Computed values

| Formula | Space group | Method | Result | measured |
|---|---|---|---|---|
| Br5CsLa2 | I4/mcm | HSE06 | calculated Eg 0.79 eV | - |
| IrLiS2 | P3m1 | r2SCAN+rVV10 | atomic volume 17.0 Å³ per atom | - |
| CsNbO3 | C2/m | r²SCAN | atomic volume 17.8 Å³ per atom | CsNbO3 (P21/c): volume 18.67 Å³/atom (diffraction) |
| F6SrTi | R-3m | r²SCAN | magnetic moment 0.00 μ_B/atom | - |